Simulation summary

potassium selenide (Fdd2) by DFT-PBEsol -> volume 35.0 Å³/atom; vs experiment: K2Se (Fm-3m): volume = 37.69 Å³/atom (diffraction)
Zn4Hf4Bi3Sb (I4mm) by PET-OMAD-S (machine-learned potential) -> volume 21.5 Å³/atom